First-principles data

We ran AM05 on Mg5ZnO6 [P-4m2] (at 3 GPa) and found that its calculated smallest direct gap is 2.613 eV.
We ran OFR2 on SnGeSi [#44] and found that its calculated smallest direct gap is 0.166 eV.
We ran HISS on InGa₂BN₄ [#6] and found that its calculated smallest direct gap is 3.138 eV.
We ran HISS on MgCd₂HgTe₄ [#111] (pressure: 2 GPa) and found that its calculated smallest direct gap is 1.929 eV.
When AcF₂I [#164] (-0.8% [11̄00] uniaxial strain) is calculated with HISS, the calculated smallest direct gap is 5.785 eV.
We ran HSEsol on normal spinel magnesium aluminum oxide (-4.5% strain along [111], no Poisson relaxation) and found that its calculated smallest direct gap is 7.290 eV.
We ran DD-RSH-CAM+SOC on PbTl₂Se₂O₈ [#166] and found that its calculated smallest direct gap is 6.026 eV.
We ran optB86b-vdW on Sc₂ZnGeO₆ [#146] and found that its calculated smallest direct gap is 3.402 eV.
We ran r2SCANh on Fr₂NbSeCl₅ [#107] (+1.5% [001] uniaxial strain) and found that its calculated smallest direct gap is 2.692 eV.
When gallium(III) phosphide is calculated with r2SCAN50, the calculated smallest direct gap is 5.371 eV. In the lab, it shows a smallest direct gap of 2.78 eV (zincblende, 300 K, at zone centre).
We ran HSE06 on NaLaRuH6 [F-43m] (+2.25% shear strain between [001] and [110]) and found that its calculated smallest direct gap is 3.873 eV.
We ran HSE06 on BaCN2 [R-3m] (+0.5% biaxial strain in the (0001) plane) and found that its calculated smallest direct gap is 5.066 eV, its strain energy Es is 0.161 meV/atom and its average in-plane stress (σxx + σyy)/2 (tensile > 0) is 0.366 GPa.
We ran r2SCAN on Mg2PN3 [Cmc21] (+2% biaxial strain in the (100) plane, other dimensions held) and found that its calculated smallest direct gap is 4.937 eV.
When Lu2TeH4 [R-3m] is calculated with ωB97X, the calculated smallest direct gap is 6.680 eV.
When strontia [#136] (constrained to the BaO lattice) is calculated with B3LYP, the calculated smallest direct gap is 3.722 eV. In experiments on SrO (Fm-3m), the smallest direct gap is 5.79 eV (at X, at an unstated temperature, by optical measurements, on a single crystal).
When SnPb₃S₃Se [#160] is calculated with HSE06, the calculated smallest direct gap is 0.549 eV and the hole effective mass (harmonic mean over directions) is 0.123 m₀.
We ran LDA on scheelite lanthanum niobate and found that its calculated smallest direct gap is 4.266 eV. In the lab, LaNbO4 (monoclinic fergusonite, C2/c) shows a band gap of 4.35 eV (powder, UV-vis diffuse reflectance).
We ran HSE06 on In₂Ga₅P₇ [#160] and found that its calculated smallest direct gap is 1.756 eV and its hole effective mass (harmonic mean over directions) is 0.319 m₀.
We ran PBEsol on antifluorite distrontium silicide (under biaxial strain of +1.6% in the (001) plane, other dimensions fixed) and found that its calculated smallest direct gap is 0.239 eV.
When MgZn₂SSe₂ [#36] is calculated with HISS, the calculated smallest direct gap is 3.620 eV and the hole effective mass (harmonic mean over directions) is 0.468 m₀.
When Ba₂ZrSnO₆ [#225] (pressure: 1.5 GPa) is calculated with WC, the calculated smallest direct gap is 4.196 eV. In the lab, BaZr0.5Sn0.5O3 (alloy, Pm-3m) at ambient pressure shows a band gap of 4.2 eV (UV-vis diffuse reflectance at room temperature).
When LiH₃N₃C₃O₃Cl [#160] is calculated with HSE06, the calculated smallest direct gap is 6.440 eV.
When Sc₂InGaO₆ [#164] (pressure: 1.5 GPa) is calculated with GW (G₀W₀@PBEsol), the calculated smallest direct gap is 3.633 eV.
When GaAlN2 [R-3m] (+2.4% uniaxial strain along [11-20], other dimensions held) is calculated with HSE06, the calculated smallest direct gap is 3.960 eV.
We ran revM06 on ZrS2 [Pbca] and found that its calculated smallest direct gap is 3.428 eV.
We ran HSE06 on CsLiHgSe₂ [#119] and found that its calculated smallest direct gap is 1.774 eV.
We ran MGGAC on CsYHgBr₆ [#149] and found that its calculated smallest direct gap is 3.381 eV.
When ZnHgSn2O6 [R3] is calculated with GW (G₀W₀@r2SCAN), the calculated smallest direct gap is 1.983 eV.
When PbHgTeSe [#8] is calculated with r2SCAN, the calculated smallest direct gap is 1.303 eV.
We ran LDA on Ga₅P₃Se₃ [#25] and found that its calculated smallest direct gap is 0.582 eV.
We ran r2SCAN on Li₂TlAsSe₄ [#121] and found that its calculated smallest direct gap is 1.260 eV.
When BeCd₂ZnTe₄ [#160] (biaxial ε∥ = +3%, (0001) plane) is calculated with r2SCAN, the calculated smallest direct gap is 1.460 eV.